Calculated properties

* PbSeSnTe (space group Pmm2): HSE06 volume per atom 31.5 A^3/atom
* CoAs2O6 (space group P-31m): optPBE-vdW volume per atom 10.3 A^3/atom
* MnPd (space group P4/mmm), at 3 GPa: WC (remark: not the ground state) ⟨v_F⟩ 5.980 10⁵ m/s, spin polarization P close to the Fermi level -36.54 %, maximum local spin moment 3.862 Bohr magnetons; vs experiment: MnPd (CuAuI type, P4/mmm) at ambient pressure: ordered moment = 4.4 μB (for Mn, 298 K, neutron diffraction)
* ordered In0.2Al0.8P0.4As0.6 (space group Imm2): OFR2 orientationally averaged effective hole mass (harmonic average) 0.393 m_e
* Mo2NbW4 (space group Cm), +3% biaxial strain in the (001) plane, other dimensions held: r2SCAN D(E) averaged from about 0.2 eV below to about 0.2 eV above E_F 0.387 states/eV per atom, strain energy E_s 53.34 meV atom⁻¹, average in-plane stress (tensile positive) 16.75 GPa
* CoFeNi6 (space group P4/mmm): PET-OMat-S (machine-learned potential) elastic modulus C44 130.4 GPa, Poisson's ratio (Hill) 0.272, aggregate compressional wave velocity V_P 5.781 km/s, polycrystalline transverse sound velocity 3.236 km/s, Debye temperature (elastic) 483.7 K
* CoTiO3 (space group Pnma), on the lattice of MnTiO3: r2SCAN maximum local spin moment 2.662 Bohr magnetons; vs experiment: unstrained CoTiO3 (ilmenite, R-3): ordered moment = 3.08 μB (for Co, 1.5 K, neutron powder diffraction)
* LaAu (space group Pm-3m): HSE06 (remark: doubtful: it includes the strain energy of another functional's geometry) ΔH_f -0.78 eV/atom
* Hf2SnGeO8 (space group Pmmn): SevenNet-0 (machine-learned potential) ΔH_f -2.57 eV/atom
* ordered Ag2ZnSi0.5Ge0.5Se2Te2 (space group C2): MACE-MPA-0 (machine-learned potential) Hill-averaged shear modulus G_H 12.45 GPa, Hill-averaged Young's modulus 33.84 GPa, Poisson's ratio (Hill) 0.360, aggregate compressional wave velocity V_P 3.220 km/s, polycrystalline transverse sound velocity 1.508 km/s, Debye temperature (elastic) 166.0 K
* ordered Cd0.6Zn0.4S0.2Te0.8 (space group Cm), at 1 GPa: GLLB-SC orientationally averaged effective hole mass (harmonic average) 0.234 m_e
* Ge2Sc2Se7 (space group C2/m): vdW-DF volume per atom 30.2 A^3/atom
* TiCo4Pt (space group F-43m): rev-vdW-DF2 magnetic moment 0.90 μ_B/atom
* AlBGaP3 (space group Cm): r2SCAN aggregate compressional wave velocity V_P 7.934 km/s, polycrystalline transverse sound velocity 4.749 km/s, Debye temperature (elastic) 606.0 K
* ordered Sn0.25Ge0.75Se (space group Pmmm): rSCAN theoretical bandgap energy 0.00 eV
* TiCo3 (space group Pm-3m), on the lattice of ZrCo3: r2SCAN (remark: doubtful) bulk modulus B 96 GPa